marcasite-type FeSe2 (space group Pnnm), +3% uniaxial strain along [001]
functional: MACE-MPA-0 (machine-learned potential)
atomic volume: 16.6 Å³/atom
observed: unstrained FeSe2 (Pnnm): volume 16.51 Å³/atom (148 K, diffraction)

Nb₂Hf₃C₅ (space group R-3m, #166), pressure: 2.5 GPa
functional: LAK
density of electronic states g(E) within roughly 0.2 eV on either side of the Fermi level: 0.265 states/eV per atom

ordered Al₀.₅Ga₀.₅F₃ (space group R-3, #148), (0001) in-plane biaxial strain of +2.25%
functional: DFT (PBE)
lowest optical phonon frequency at Γ (imaginary shown as negative): 76.39 cm⁻¹
average electronic part of the relative permittivity: 2.073
directionally averaged long-wavelength refractive index: 1.440
refractive index difference n_e − n_o: -0.002

SnPbZrTiO6 (space group Imm2), +2.4% biaxial strain in the (001) plane
functional: DFT (PBEsol)
hole effective mass m_h* harmonically averaged over directions: 0.598 m₀
strain energy per atom: 9.066 meV atom⁻¹
average in-plane stress (tensile positive): 4.841 GPa